Crystal; Space group; System; Theory; Remark; Volume [Å3/atom]; experiment
Bi2AsTe; R-3m; -; DFT-LDA; -; 29.2; -
Sr4Sn3O10; I4/mmm, #139; -; DFT (PBEsol); -; 14.0; -
Hf4CoNi3Ge4; I-42m, #121; ε_biax = -1% in the (001) plane; DFT (PBEsol); -; 14.8; -
Sn3ZrS3Se5; Cm; -; rev-vdW-DF2; -; 25.0; -
LiNbO3-type TiFeO3; -; -; PET-OMat-S (machine-learned potential); -; 10.9; TiFeO3 (R-3): volume 10.53 Å³/atom (diffraction)
AuAgCl6; P312, #149; external pressure of 0.5 GPa; DFT (PBEsol); -; 22.3; -
Cu12Ga3Ge; Fmm2; -; MACE-MPA-0 (machine-learned potential); -; 12.7; -
NaAlS2; I-42d, #122; -; r2SCAN meta-GGA; -; 22.4; -
Sb2RuFeO6; Cm; -; r2SCAN meta-GGA; -; 13.4; -
In5CN4; I4/m, #87; ε_biax = +1.5% in the (110) plane; CHGNet 0.3.0 (machine-learned potential); -; 13.9; -
InAl7N2P6; Pmm2; -1.2% uniaxial strain along [010]; DFT (PBEsol); -; 17.9; -
lanthanum trifluoride (LaF3); P63/m, #176; -; PET-OMat-S+D3(BJ) (machine-learned potential); -; 16.4; LaF3 (P-3c1): volume 13.69 Å³/atom (diffraction)
Mn8Co10NiPd; I4/mmm, #139; ε_biax = +1.2% in the (001) plane; PET-OMat-S (machine-learned potential); -; 11.8; -
In2AlNAs2; P-3m1, #164; -; DFT (PBEsol); -; 17.7; -
K4Au4SnGe; C2, #5; -; PET-MAD-S 1.6 (machine-learned potential); -; 28.1; -
C2Si3; Imma, #74; -; r2SCAN meta-GGA; -; 12.3; -
In2Ga2SSe3; Pm; -; HSE06+D3; -; 26.9; -
Ba2CuBr6; I4/mmm; -; OFR2; -; 28.5; -
KYNiCl6; P312, #149; -; r2SCAN meta-GGA; -; 28.4; -
CdSnO3; R-3; at 10 GPa; DFT (PBEsol); -; 12.2; -
Sr2InBiO2Te3; Cm, #8; -; r2SCAN meta-GGA; -; 28.2; -
SrRuO3; P21/m; -; r2SCAN meta-GGA; -; 12.5; SrRuO3 (Pnma): volume 12.08 Å³/atom (diffraction)
Cs2SnPbSe6; P1; -; HSE06 hybrid DFT; doubtful: it relaxed to a cell whose proportions differ from the given one's by over 8%; 38.0; -
PtCu3Al6; P3m1, #156; ε_biax = -1.2% in the (0001) plane; PET-OMat-S (machine-learned potential); -; 15.0; -
InGaAs2; P3m1; -; PET-OMat-S (machine-learned potential); -; 26.8; -
Pb2CrWO6; Fm-3m, #225; -; CHGNet 0.3.0 (machine-learned potential); -; 13.0; -
C8H9NSe; P-1; at 1.5 GPa; rVV10; -; 9.3; -
Mg12Zn2In3Ga; P-6, #174; ε_biax = +1% in the (10-10) plane; r2SCAN meta-GGA; -; 21.2; -
LaAg2AlPb; P4/mmm, #123; -; PET-MAD-S 1.6 (machine-learned potential); -; 23.5; -
CdMg2ZnS4; P3m1, #156; -; SevenNet-l3i5 (machine-learned potential); -; 23.1; -
ZnPo; P63mc; -; HSE06 hybrid DFT; -; 32.1; ZnPo (F-43m): volume 31.39 Å³/atom (diffraction)
VPd3; Fmmm, #69; ε_biax = +2% in the (001) plane; DFT (PBEsol); -; 14.3; unstrained VPd3 (I4/mmm): volume 14.34 Å³/atom (diffraction)